Simulation summary

1. Sc4O5 (space group I4/m): DFT (r2SCAN) reflectivity (450 nm) 8 %, reflectivity (550 nm) 54 %, reflectivity (633 nm) 65 %, reflectivity (650 nm) 67 %
2. V6NiSb (space group Pm-3): DFT (r2SCAN) average V Bader charge 0.46 e, average Ni Bader charge -1.31 e, average Sb Bader charge -1.45 e
3. C9H13N3OSSn (space group P21): r²SCAN+rVV10 shifted to the HSE06 gap direct absorption onset at α = 1 μm⁻¹ 3.07 eV, theoretical offset of the absorption onset above the band gap 0.04 eV, direct absorption onset at α = 10 μm⁻¹ 3.18 eV, optical absorption coefficient for vertical transitions at a wavelength of 589 nm 0.00 per μm, ideal solar cell efficiency for a 0.5 μm thick absorber with direct absorption only 3.1 %
4. Ca2CuZn5 (space group Cmcm): DFT (r2SCAN) small-sphere absorption in water over the 400–700 nm range 21 μm²/μm³, small-sphere absorption in water over the 700–1350 nm range 3.0 μm²/μm³
5. Ba3Au4Sn2 (space group C2/m): DFT (r2SCAN) 5p orbital population per Ba atom (occupied states) 6.0, EF-referenced center of mass of the occupied Ba 5p partial DOS -13.70 eV, 5d orbital population per Au atom (occupied states) 9.8, EF-referenced center of mass of the occupied Au 5d partial DOS -4.31 eV, 5s orbital population per Sn atom (occupied states) 1.7, EF-referenced center of mass of the occupied Sn 5s partial DOS -7.01 eV
6. Ca3Fe2Ge3O12 (space group Ia-3d): r²SCAN+U 2p orbital population per O atom (occupied states) 5.2, oxygen 2p band centre (filled states only, valence band top at zero) -2.30 eV
7. Ni3Zn (space group Cmmm): DFT (r2SCAN) ε′(633 nm) -11, imaginary permittivity ε″ at 633 nm 19
8. Ag2FeO4 (space group Fddd): r²SCAN+U average Ag Bader charge 1.09 e, average Fe Bader charge 1.80 e, average O Bader charge -0.99 e
9. Ba4FePu3O12 (space group P-1): r²SCAN+U shifted to the HSE06 gap theoretical offset of the absorption onset above the band gap 0.75 eV, direct absorption onset at α = 10 μm⁻¹ 2.78 eV, optical absorption coefficient for vertical transitions at a wavelength of 589 nm 0.00 per μm, ideal solar cell efficiency for a 0.5 μm thick absorber with direct absorption only 8.1 %
10. Li2Al2CrSbO8 (space group Cm): r²SCAN+U shortest Li–O distance 1.75 Å, shortest Al–O distance 1.81 Å, shortest Cr–O distance 1.94 Å, shortest Sb–O distance 1.98 Å
11. MgAm2VO6 (space group C2/m): r²SCAN+U Am atomic magnetic moment μ(Am) 5.48 μ_B, V atomic magnetic moment μ(V) 0.81 μ_B
12. Ga2I3 (space group P21/c): r²SCAN+rVV10 average volume per atom 37 Å^3/atom; vs observed: volume 37.40 Å³/atom (diffraction)
13. Ba4Zn3Si5 (space group P-6m2): DFT (r2SCAN) mean interband ε″ (800–2500 nm) 13
14. Mg3Rh3Ga (space group Cmmm): DFT (r2SCAN) width of the hyperbolic region 0.00 eV, mean interband ε″ (800–2500 nm) 22
15. Sc4IrAu3 (space group P4/mmm): DFT (r2SCAN) average Sc Bader charge 1.66 e, average Ir Bader charge -1.86 e, average Au Bader charge -1.59 e
16. MgVIr2 (space group P4/mmm): DFT (r2SCAN) bulk modulus B 190 GPa